Q: What does AM05 give for the (010) surface of NbW2Mo2 (space group Fmm2) (4.5 Å film) (remark: doubtful: it includes the strain energy of another functional's geometry)?
A: The surface energy is 3.2 J/m².

Task: estimate the HSE06 hybrid DFT result for a 2D form of GeSSe (space group P3m1) (1 layer).
Answer: calculated smallest direct gap 1.483 eV

Q: What does HSE06@PBE give for a (100) slab of ordered Sn₀.₅Si₀.₅O₂ (space group Pmn2₁) (5.9 Å film)?
A: The ionization energy is 8.9 eV.

Q: What does MACE-MPA-0+D3(BJ) (machine-learned potential) give for rutile hafnium dioxide?
A: The volume is 13 Å³ per atom.
When HfO2 (P21/c) is measured, the volume is 11.53 Å³/atom (diffraction).

Q: What does DFT (PBEsol) give for calcite-type ferric borate (space group R-3c)?
A: The largest spin moment on one atom is 3.622 μB.
Measurements on it find an ordered moment of 4.7 μB (for Fe, at 77 K).

Q: What does HSE06@PBE give for a (110) slab of ordered Ge₀.₅Si₀.₅O₂ (space group I4₁md) (4.3 Å film)?
A: The ionization energy is 10.0 eV.

Q: What does DFT (PBE) give for cesium lead trifluoride (space group Amm2)?
A: The lattice constant a is 4.933 Å, the lattice constant b is 9.701 Å, the lattice constant c is 9.702 Å, the density is 5.681 g/cm³, the mean distance to the nearest neighbour is 2.604 Å and the mean distance from F to its 2 nearest neighbours is 2.466 Å.
Measurements on CsPbF3 (Pm-3m) find a density of 6 g/cm³.

Task: estimate the RPBE result for a (110) slab of L10 NiZn (11.3 Å film).
Answer: density of states within about 0.2 eV of the Fermi level 0.387 states/eV per atom

Task: estimate the DFT-LDA result for palladium diselenide (space group Pa-3).
Answer: density of states within about 0.4 eV of the Fermi level 0.579 states/eV per atom

Q: What does DFT (PBEsol) give for Al₃P₂As (space group P3m1)?
A: The lattice constant a is 3.917 Å, the lattice constant c is 9.595 Å, the density is 2.836 g/cm³, the mean distance to the nearest neighbour is 2.382 Å and the shortest distance between two atoms is 2.369 Å.

Task: estimate the PET-OMat-S (machine-learned potential) result for Sc3Ga2N5 (space group C2/m) (remark: without LO-TO splitting).
Answer: highest zone-center phonon 602 cm⁻¹

Task: estimate the DFT (PBE) result for rock-salt aluminum nitride.
Answer: formation energy -1.2 eV per atom
In the lab, AlN (hexagonal, P63mc) shows a formation enthalpy of -318 kJ/mol (298 K).